Computed values

PET-OMAD-S (machine-learned potential) run on GeScBiTe4 (I-4m2) (remark: doubtful: the cell and its end members may not have kept one structure) finished: mixing enthalpy with respect to I-4m2 GeSc2Te4 and I-4m2 GeBi2Te4 = 29.16 meV atom⁻¹
SevenNet-0 (machine-learned potential) run on La3Ti2AlO9 (P-3m1) finished: highest Gamma-point phonon wavenumber of the calculated cell = 722.8 cm^-1
rSCAN run on CdI2-type HfSe2, 2D sheet, N = 2 layers finished: electron affinity χ = 5.1 eV
PBEsol+U run on LiCuPO4 (P-1) finished: maximum site-projected spin moment = 0.691 Bohr magnetons
DFT-PBE run on Hf3Ru2 (P-3), cobalt-for-ruthenium substitution (8-fold site), on 1 of 12 sublattice sites finished: density of electronic states g(E) within roughly 0.4 eV on either side of the Fermi level = 0.874 states/eV per atom
DFT-PBE run on ordered Sr0.5Ca0.5 (P4/mmm), (101) slab, 13.4-Å-thick slab finished: mean nearest-neighbour (NN) spacing = 3.975 Å, slab thickness d between the centres of the outermost atoms = 9.954 Å, minimum atomic pair distance r_min = 3.925 Å
DFT (LDA) run on Na2Au2PbGe (Cm), (010) slab, 9.3-Å-thick slab (remark: doubtful: it includes the strain energy of another functional's geometry) finished: surface formation energy = 0.8 J m⁻²
r²SCAN+D3(BJ) run on Li3Cl2Br (I4/mmm) finished: bulk modulus B = 35 GPa
SCAN run on Be3La2As2P2 (Amm2) (remark: doubtful: it includes the strain energy of another functional's geometry) finished: mixing enthalpy with respect to P-6m2 Be3La2P4 and P-6m2 Be3La2As4 = 1.840 meV atom⁻¹
WC run on BiCu (P63/mmc), (11-20) slab, 8.8-Å-thick slab finished: surface formation energy = 0.8 J m⁻²
PBE+D3(BJ) run on ordered NbS1.5Te0.5 (Pmn21), 2D sheet, N = 4 layers finished: density of electronic states g(E) within roughly 0.2 eV on either side of the Fermi level = 0.750 states/eV per atom
DFT-PBE run on fluorite-type CoSi2 (Fm-3m), (111) slab, 6.1-Å-thick slab finished: WF = 5.1 eV; vs lab value: CoSi2 (Fm-3m): work function = 4.77 eV (photoemission in ultrahigh vacuum)
PBEsol+D3 run on trigonal Te (P3121), (0001) slab, 15.9-Å-thick slab (remark: doubtful: it includes the strain energy of another functional's geometry) finished: surface formation energy = 0.8 J m⁻²
DFT-r2SCAN run on ordered In0.5Al0.5As (P-3m1), (10-10) slab, 10.0-Å-thick slab finished: surface formation energy = 0.6 J m⁻²
DFT-r2SCAN run on LiZnPS4 (I-4) finished: unit-cell parameter a = 5.760 Å, unit-cell parameter c = 8.971 Å; vs lab value: a = 5.738, c = 8.914 Å (diffraction)
DFT-PBEsol run on rammelsbergite (NiAs2) (Pnnm), (100) surface, 11.8 Å film finished: surface formation energy = 1.5 J m⁻²